PBE0+SOC predicts that NaIn₂I₃ (Immm, #71) (-4.5% (010) biaxial strain) has a theoretical direct gap E_g,dir of 2.706 eV.
HISS predicts that ordered GeS₀.₅Te₁.₅ (Cm, #8) (fixed Si₂STe₃ cell) has a theoretical direct gap E_g,dir of 0.966 eV.
HSE06 predicts that YScAlN₃ (P3m1, #156) ([11̄00] axis strained uniaxially by +2.4%) has a theoretical direct gap E_g,dir of 2.627 eV.
HSE06 gives monoclinic Y2O3 (C2/m) (+0.75% uniaxial strain along [100]) a theoretical direct gap E_g,dir of 5.834 eV, an energy relative to the unstrained structure of 0.328 meV/atom and a uniaxial stress (tension positive) of 1.029 GPa. As measured, unstrained Y2O3 (Ia-3) has a band gap of 5.6 eV (approximate).
HSE06 predicts that SnGe₇Si₄ (P1, #1) (-0.8% (001) biaxial strain) has a theoretical direct gap E_g,dir of 1.127 eV.
HSE06 gives InTaO4 (Cmmm) a theoretical direct gap E_g,dir of 4.131 eV.
PBEsol gives K₂CaCdP₂ (P4̄m2, #115) a theoretical direct gap E_g,dir of 1.081 eV.
DD-r2SCANH gives zinc germanium dinitride (R3̄m, #166) (+1% (101̄0) biaxial strain) a theoretical direct gap E_g,dir of 2.182 eV. When unstrained ZnGeN2 (orthorhombic, Pna21) is measured, the band gap is 3.3 eV.
PBE0 predicts that cubic perovskite calcium metastannate has a theoretical direct gap E_g,dir of 4.797 eV.
HISS gives HgGa₄Sb₄Te (R3m, #160) a theoretical direct gap E_g,dir of 0.919 eV.
HSE06 predicts that Sn3N4 (Pnma) has a theoretical direct gap E_g,dir of 1.445 eV. Experiment gives Sn3N4 (γ, spinel, Fd-3m) a band gap of 1.55 eV.
rMGGAC predicts that 3C-aluminium nitride ([111] axis strained uniaxially by -1.5%) has a theoretical direct gap E_g,dir of 5.254 eV. As measured, AlN (F-43m) has a smallest direct gap of 5.93 eV (film, spectroscopic ellipsometry).
HSE06 predicts that Sr₂OS (R3̄m, #166) (fixed Ba₂OS cell) has a theoretical direct gap E_g,dir of 3.224 eV.
HSE06 gives Mg5ZnS2Te4 (P3m1) (+1.2% biaxial strain in the (0001) plane) a theoretical direct gap E_g,dir of 2.540 eV, an energy relative to the unstrained structure of 2.088 meV/atom and a mean in-plane stress (negative in compression) of 0.947 GPa.
PBE0 predicts that ordered Sc₀.₈₇₅Al₀.₁₂₅N (P4/mmm, #123) has a theoretical direct gap E_g,dir of 1.648 eV.
evGW0@r2SCAN gives MgZn₅CdO₇ (Cm, #8) a theoretical direct gap E_g,dir of 2.487 eV.